{"formula": "KNa2MnH5", "sg": "I4/mcm", "xc": "DFT (r2SCAN)", "cell volume per atom [Å^3/atom]": 14}
{"formula": "LiBi4CoO8 (lithium bismuth cobalt oxide)", "sg": "P-1", "xc": "r²SCAN+U", "cell volume per atom [Å^3/atom]": 14}
{"formula": "LuCo4B4 (lutetium cobalt boride)", "sg": "P4_2/n", "xc": "DFT (r2SCAN)", "cell volume per atom [Å^3/atom]": 10}
{"formula": "LiMoO2 (lithium molybdenum oxide)", "sg": "P-1", "case": "spin polarization neglected", "xc": "r²SCAN+U", "cell volume per atom [Å^3/atom]": 9}
{"formula": "kesterite-type copper zinc silicon sulfide", "xc": "DFT (r2SCAN)", "cell volume per atom [Å^3/atom]": 18, "lab value": "Cu2ZnSiS4 (Pmn21): volume 18.26 Å³/atom (296 K, diffraction)"}
{"formula": "NaLiRe2O8", "sg": "C2", "xc": "DFT (r2SCAN)", "cell volume per atom [Å^3/atom]": 14}
{"formula": "K3Cu2O4 (potassium copper oxide)", "sg": "Cmcm", "xc": "DFT (r2SCAN)", "cell volume per atom [Å^3/atom]": 16}
{"formula": "Fe2O(BO3)", "sg": "P2_1/c", "xc": "r²SCAN+U", "cell volume per atom [Å^3/atom]": 10, "lab value": "volume 9.83 Å³/atom (diffraction)"}
{"formula": "Mn5FeAl2", "sg": "Amm2", "xc": "r²SCAN+rVV10", "cell volume per atom [Å^3/atom]": 13}
{"formula": "WRe2Ni2", "sg": "Cmcm", "xc": "r²SCAN+rVV10", "cell volume per atom [Å^3/atom]": 13}
{"formula": "Ca4Y2Mg3Al9", "sg": "R-3m", "xc": "DFT (r2SCAN)", "cell volume per atom [Å^3/atom]": 22}
{"formula": "VCuZn2Ga2", "sg": "C2/m", "xc": "DFT (r2SCAN)", "cell volume per atom [Å^3/atom]": 14}